We ran rVV10 on Y₃Ge₂ (R3̄m) and found that its lowest ω_opt(Γ) (< 0 if imaginary) is 66.21 cm⁻¹. When Ca3Zn2Ga (P4/mmm) (-1% biaxial strain in the (100) plane) is calculated with r2SCAN, the cell length c is 10.99 angstrom, the density is 3.687 g/cc, the mean nearest-neighbour (NN) spacing is 3.143 angstrom, the d_min(Ga–first shell) is 3.153 angstrom, the longest Ga bond length in the first coordination shell is 3.153 angstrom and the out-of-plane strain normal to (100) is 0.907 %. When RbInSe (Cmcm) (uniaxial [010] strain of -1%) is calculated with MACE-MPA-0 (machine-learned potential), the mean atomic volume is 35.3 A^3/atom. We ran PBEsol on Ti₆GaC (R3̄) and found that its bulk modulus B is 128 GPa. Experiment gives PbO (P4/nmm) a volume of 19.68 Å³/atom (77 K, diffraction). We ran HSE06 on PbO (P4₂/mnm) and found that its mean atomic volume is 19.7 A^3/atom. We ran HSE06 on WAl₂ (Cmcm) (at 3 gigapascals) and found that its computed energy band gap is 0.00 eV. We ran HSE06 on RbAgPbF6 (P312) and found that its E_f is -2.06 eV atom⁻¹. When MgTiRhIn (F4̄3m) is calculated with optB88-vdW, the mean atomic volume is 17.0 A^3/atom. When Cs₂Ge₂O₃ (R3̄m) (same cell size and shape as Cs₂Sn₂O₃) is calculated with r2SCAN, the lowest ω_opt(Γ) (< 0 if imaginary) is -76.85 cm⁻¹. We ran HSE06 on Ru₂Al₃ (I4/mmm) (uniaxial [100] strain of -2%) and found that its mean atomic volume is 13.3 A^3/atom. When TiPtS₃Se (P3m1) (+1.6% biaxial strain parallel to (0001), zero out-of-plane strain) is calculated with r2SCAN+D3(BJ), the mean nearest-neighbour (NN) spacing is 2.444 angstrom, the d_min(Pt–first shell) is 2.405 angstrom and the longest Pt bond length in the first coordination shell is 2.476 angstrom. Experiment gives ZrGeO4 (I41/a) a volume of 10.41 Å³/atom (diffraction). When ZrGeO4 (Pmn21) is calculated with rigid-ion Morse (force field), the mean atomic volume is 11.1 A^3/atom.